Computed values

cubic TiMnRhCo in F$\bar{4}$3m; AM05; calculated band gap: 0.00 eV
tetragonal BaNi$_{2}$SnSb in P4/nmm, (100) facet, 9.0 Å thick layer; r²SCAN+rVV10; calculated band gap: 0.00 eV
monoclinic Mg$_{6}$STe$_{5}$ in C2/m; N12; calculated band gap: 0.38 eV
scheelite lanthanum orthoniobate; HSE12s; calculated band gap: 6.15 eV [measured: LaNbO4 (monoclinic fergusonite, C2/c): band gap = 4.35 eV (powder, UV-vis diffuse reflectance)]
monoclinic K$_{2}$MgGeS$_{4}$ in C2, (100) facet, 10.6 Å thick layer; r²SCAN+D3(BJ); calculated band gap: 2.87 eV
trigonal Cu$_{2}$HfP$_{2}$ in P$\bar{3}$m1, (11$\bar{2}$0) facet, 9.4 Å thick layer; HSE06 hybrid DFT; calculated band gap: 0.00 eV
Hf$_{6}$ZnSn$_{2}$, (10$\bar{1}$0) slab, thickness ≈ 13 Å, indices referred to the ordered cell, Pb substituted for the outermost Sn; DFT-LDA; calculated band gap: 0.00 eV
orthorhombic YRhZn$_{2}$Cd$_{2}$ in Imm2; SOGGA; calculated band gap: 0.18 eV
monoclinic Co$_{8}$SiGe$_{3}$ in Pm; HSE06 hybrid DFT; calculated band gap: 0.00 eV
KNa$_{2}$P, (110) slab, thickness ≈ 8 Å, indices referred to the ordered cell, Li substituted for the outermost Na; r2SCAN meta-GGA; calculated band gap: 0.64 eV
ScHf2Zn9 in C2/m, (100) surface, 12.5 Å film; HSE06 hybrid DFT; calculated band gap: 0.00 eV
LiYbPb, (11$\bar{2}$0) slab, about 10 Å thick, with silver in place of the outermost lithium; HISS; calculated band gap: 0.00 eV
tetragonal Cu$_{2}$CrSe$_{4}$ in P$\bar{4}$2m; HSE12; calculated band gap: 1.11 eV
monoclinic Mg$_{2}$Cd$_{2}$S$_{3}$Se in Cm, (010) facet, 4.1 Å thick layer; sX-LDA; calculated band gap: 3.36 eV
tetragonal CrMnAl$_{2}$ in P4mm, (110) facet, 6.1 Å thick layer; vdW-DF2; calculated band gap: 0.00 eV
tetragonal Ti$_{3}$TaCu$_{2}$ in P4/mmm; HSE06 hybrid DFT; calculated band gap: 0.00 eV
orthorhombic Cd$_{4}$HgS$_{5}$ in Imm2, (100) facet, 8.3 Å thick layer; HSE06 hybrid DFT; calculated band gap: 2.39 eV
tetragonal MgLaPt in P4/nmm, (100) facet, 10.5 Å thick layer; HSE06 hybrid DFT; calculated band gap: 0.00 eV
hexagonal aluminum(III) oxide in P6$_{3}$/mmc; sX-LDA; calculated band gap: 6.00 eV [measured: Al2O3 (phase not stated): band gap = 8.8 eV]
BaSrMg2Co2Ga4 in P4/mmm; r2SCAN meta-GGA; calculated band gap: 0.00 eV
ScZrIn, (100) slab, about 8 Å thick, with lead in place of the outermost indium; r2SCAN meta-GGA; calculated band gap: 0.00 eV
tetragonal Mn$_{2}$ZrGe$_{2}$ in I4/mmm, (100) facet, 3.8 Å thick layer; GGA-PBEsol; calculated band gap: 0.00 eV
rhombohedral cesium hexafluoroaurate(V) in R$\bar{3}$m; HSE06 hybrid DFT; calculated band gap: 4.75 eV
hexagonal Pd$_{6}$Sb$_{2}$P in P$\bar{6}$2m, (10$\bar{1}$0) facet, 18.0 Å thick layer; HSE06 hybrid DFT; calculated band gap: 0.00 eV